Computed values

Crystal & Symmetry & Case & Functional & Remark & Result & measured \\
\hline
tetragonal cupric oxide & P4$_2$/mmc & -0.75% biaxial strain in the (001) plane & DFT-PBE & - & volume 11 A^3/atom & unstrained CuO (C2/c): volume 10.11 Å³/atom (diffraction) \\
tetragonal Al$_2$ScBiO$_6$ & I-42m & at 4 GPa & DFT (LDA) & - & calculated direct band gap 2.736 eV & - \\
anatase titanium dioxide & - & +3% biaxial strain in the (001) plane & CHGNet 0.3.0+D3(BJ) (machine-learned potential) & - & volume 12 A^3/atom & unstrained TiO2 (I41/amd): volume 11.36 Å³/atom (diffraction) \\
HfWO5 & Pmn21 & - & DFT-r2SCAN & doubtful: it includes the strain energy of another functional's geometry & formation energy -2.9 eV atom⁻¹ & - \\
monoclinic Ni$_2$PtHfSi$_4$ & Pm & - & DFT-r2SCAN & - & formation energy -0.5 eV atom⁻¹ & - \\
MoReS2Te2 & - & sheet & DFT-PBEsol & doubtful & work function 3.8 eV & - \\
Mn7FeNi8 & Fmmm & - & PET-OMat-S (machine-learned potential) & - & volume 12 A^3/atom & - \\
MgLa2O4 & I4/mmm & +2.4% uniaxial strain along [110], other dimensions held & SevenNet-0 (machine-learned potential) & - & E$_{strain}$ 4.654 meV atom⁻¹; σ$_{uniaxial}$ (tensile > 0) 4.392 GPa & - \\
CdMgC2S6 & R-3 & +1% biaxial strain in the (0001) plane, other dimensions held & PET-MAD-S 1.6 (machine-learned potential) & - & E$_{strain}$ 1.735 meV atom⁻¹; half-trace of the in-plane stress tensor (compression negative) 1.411 GPa & - \\
tetragonal Co$_2$LuGeSi & I4mm & - & DFT-PBE & without LO-TO splitting & ω$_{max}$(Γ) 402 cm^-1 & - \\
MgIn2S4 & Fd-3m & - & DFT-r2SCAN & - & calculated direct band gap 2.201 eV & - \\
trigonal Al$_2$LaYO$_6$ & P-3m1 & - & revTPSS & - & calculated direct band gap 3.630 eV & - \\
hexagonal MoWSe$_2$Te$_2$ & P-6m2 & - & DFT-PBE & doubtful: it includes the strain energy of another functional's geometry & formation energy -0.4 eV atom⁻¹ & - \\
cubic cesium lithium chromate & F-43m & - & SevenNet-l3i5 (machine-learned potential) & - & K$_0$ 26 GPa & - \\
HfZrO4 & P-4m2 & at 6 GPa & PET-OMat-S (machine-learned potential) & - & minimum optical phonon frequency ω$_{min}$ at the Γ point (imaginary modes negative) 104.6 cm^-1 & - \\
Al$_2$SeS & - & free-standing 2D crystal, on the lattice of Ga2SeS & PBE+D3 & - & CBM depth below vacuum 3.9 eV & - \\
orthorhombic Ni$_2$PtMn & Pmmm & +1% uniaxial strain along [001] & PET-OMat-S (machine-learned potential) & - & volume 13 A^3/atom & - \\
hexagonal SnAl$_3$Cr$_2$Ba$_5$ & P-6m2 & - & DFT-PBE & - & cell length a 6.298 angstrom; c 10.79 angstrom & - \\
tetragonal In$_3$PAs$_2$ & I-4m2 & - & GFN1-xTB (tight binding) & - & C$_{44}$ 21.50 GPa; VRH Poisson's ratio 0.366; theoretical Vickers hardness (H$_v$, empirical model) 2.547 GPa; polycrystalline longitudinal elastic wave velocity v$_l$ 3.887 km s⁻¹; polycrystalline transverse sound velocity 1.787 km s⁻¹; θ$_D$ from elastic constants 198.6 K & - \\
hexagonal Ru$_2$Sc$_3$ & P6$_3$/m & - & DFT-r2SCAN & - & mass per unit volume 5.682 g/cm^3; average nearest-neighbor distance 2.630 angstrom; cell length a 7.028 angstrom; c 4.605 angstrom; ⟨d⟩ from the Sc site to its 13 NNs 3.141 angstrom & - \\
W4S3Se5 & P3m1 & -1% biaxial strain in the (0001) plane & DFT (LDA) & - & calculated direct band gap 1.105 eV & - \\
tetragonal CrHg$_2$O$_4$ & I4/mmm & - & DFT-PBE & - & formation energy -0.8 eV atom⁻¹ & - \\
Ca2FeNbO6 & P4/mmm & - & DFT (LDA) & doubtful & total magnetic moment per atom 0.2 μB/atom & - \\
In$_{2}$GaAlO$_{6}$ & P$\bar{6}$m2 & - & SevenNet-0+D3(BJ) (machine-learned potential) & - & VRH shear modulus G 70.95 GPa; aggregate Young's modulus Y (VRH) 188.3 GPa; C$_{11}$ 262.9 GPa; C$_{12}$ 149.1 GPa; C$_{13}$ 133.8 GPa; C$_{33}$ 276.8 GPa & - \\
chalcopyrite MgSiN2 & I-42d & +1.6% uniaxial strain along [001] & DFT-PBE & - & cell length a 4.600 angstrom; c 8.211 angstrom; mass per unit volume 3.074 g/cm^3; average nearest-neighbor distance 1.852 angstrom; shortest N nearest-neighbour distance 1.766 angstrom; maximum first-shell bond length around nitrogen 1.766 angstrom & unstrained MgSiN2 (Pna21): density 3140 kg/m³ (ceramic, 300 K) \\
trigonal AlGaN$_2$ & P3m1 & -2% biaxial strain in the (0001) plane & PET-MAD-S 1.6 (machine-learned potential) & - & E$_{strain}$ 12.48 meV atom⁻¹; half-trace of the in-plane stress tensor (compression negative) -9.491 GPa & - \\
rhombohedral HgCdS$_2$ & R3m & - & DFT-PBE & - & volume 26 A^3/atom & - \\
PbCo2ZrO6 & P4/mmm & - & DFT-PBEsol & doubtful & total magnetic moment per atom 0.0 μB/atom & - \\
orthorhombic Li$_2$InF$_3$ & Immm & at 4.5 GPa & PET-OMAD-S+D3(BJ) (machine-learned potential) & - & volume 11 A^3/atom & - \\
titanium nitride & - & - & PW91 & without LO-TO splitting & ω$_{max}$(Γ) 506 cm^-1 & - \\
trigonal AlGa$_5$PAs$_5$ & P3m1 & +1.5% uniaxial strain along [1-100], other dimensions held & DFT-PBE & - & average nearest-neighbor distance 2.468 angstrom; shortest As nearest-neighbour distance 2.478 angstrom; maximum first-shell bond length around arsenic 2.506 angstrom & - \\
RbGaH4 & I-4m2 & - & DFT-PBEsol & doubtful & c 4.403 angstrom; average nearest-neighbor distance 1.835 angstrom & - \\